* Pb3HgSe2Te2 (R-3m): DFT-HSE06 calculated band gap Eg 0.6 eV
* Ga4Se5S (Cm): Hartree-Fock calculated band gap Eg 7.6 eV
* CrB-type tungsten monoboride, uniaxially strained by -0.5% along [001]: r²SCAN+SOC calculated band gap Eg 0.0 eV; vs measured: unstrained WB (Cmcm): band gap 0 eV (a metal, no gap)
* monoclinic Sc2Pd2Zn (#12): DFT-PBEsol calculated band gap Eg 0.0 eV
* monoclinic Sc2InGaN4 (#6): SOGGA calculated band gap Eg 1.6 eV
* tetragonal Mg4Zn3O7 (#139), (001) plane strained biaxially by -3%: DFT-r2SCAN calculated band gap Eg 2.4 eV
* monoclinic Ga2TeSe2 (#8): HSE06+D3(BJ) calculated band gap Eg 0.9 eV
* VAl (Cmmm): r²SCAN+D3(BJ)-ATM calculated band gap Eg 0.0 eV
* Ca2AuAs (Fm-3m): DFT-HSE06 calculated band gap Eg 0.4 eV
* SrCaZnAs2 (Cmc21), +1.6% biaxial strain in the (100) plane: DFT-HSE06 calculated band gap Eg 1.3 eV
* orthorhombic scandium oxyfluoride (#62): LMBJ calculated band gap Eg 6.7 eV
* Ge2CN4 (Aea2), on the lattice of Si2CN4: RS-DDH calculated band gap Eg 6.2 eV